r2SCAN predicts that Sr₂P₂O₇ [C2/m, #12] has a calculated lowest direct band-gap energy E_dir of 5.823 eV.

GW (G0W0 from HSE06) gives Y2SSeH2 [P-3m1] a calculated lowest direct band-gap energy E_dir of 3.362 eV.

vdW-DF3-opt2 predicts that Ge₃S₅Se [Cm, #8] (+2% biaxial strain in the (001) plane) has a calculated lowest direct band-gap energy E_dir of 0.180 eV.

DD-r2SCANH predicts that the zinc sulfide ZnS [P3m1, #156] (-1% biaxial strain in the (10-10) plane) (remark: doubtful: the k-mesh, or the interpolation on it, may be too coarse) has a calculated lowest direct band-gap energy E_dir of 3.866 eV. As measured, unstrained ZnS (β, F-43m) has a band gap of 3.6 eV (0 K).

HSE06 gives Na2SnZrS4 [P2/m] (on the lattice of Na2SnZrSe4) a calculated lowest direct band-gap energy E_dir of 1.094 eV.

r2SCAN predicts that SrC₂-I (-4.5% biaxial strain in the (001) plane) has a calculated lowest direct band-gap energy E_dir of 2.501 eV.

HSE06 gives GaIn3P4 [Pmn21] a calculated lowest direct band-gap energy E_dir of 1.686 eV. Experiment gives In0.75Ga0.25P (P63mc) a band gap of 1.6 eV (nanostructure, 10 K, photoluminescence assigned to band-to-band emission).

r2SCAN gives SrPbHf2O6 [Imm2] (+1% uniaxial strain along [001]) a calculated lowest direct band-gap energy E_dir of 4.148 eV.

DD-RSH-CAM+SOC predicts that SnSi₃O₈ [Immm, #71] (on the lattice of SnGe3O8) has a calculated lowest direct band-gap energy E_dir of 5.536 eV.

HSE06 gives the calcium bismuth zirconium oxide CaBi₂ZrO₆ [R3, #146] (at 4.5 GPa) a calculated lowest direct band-gap energy E_dir of 4.359 eV.

r2SCAN predicts that Li2TaNbO6 [Amm2] (+1% biaxial strain in the (001) plane) has a calculated lowest direct band-gap energy E_dir of 3.986 eV.

LDA predicts that the cadmium zinc aluminum oxide CdZnAl₄O₈ [F4̄3m, #216] has a calculated lowest direct band-gap energy E_dir of 3.242 eV.

GW (G0W0 from PBE) gives BiSeBr [P2₁/m, #11] (on the lattice of BiTeBr) a calculated lowest direct band-gap energy E_dir of 2.537 eV. In the lab, BiSeBr (Pnma) shows a smallest direct gap of 1.54 eV (film, room-temperature photoluminescence peak).

PBEsol gives RbCsGeBr₄ [I4mm, #107] a calculated lowest direct band-gap energy E_dir of 1.054 eV.

PBE0 gives tetragonal NbYO₄ [I4₁/a, #88] (+2.4% biaxial strain in the (001) plane, other dimensions held) a calculated lowest direct band-gap energy E_dir of 6.288 eV. When unstrained NbYO4 (C2/c) is measured, the optical gap is 4.4 eV (luminescence excitation spectrum).

r2SCAN+D3(BJ) gives Al₂Cd₂Se₃Te₂ [P3̄m1, #164] (on the lattice of Mg2Al2Se3Te2) a calculated lowest direct band-gap energy E_dir of 1.412 eV.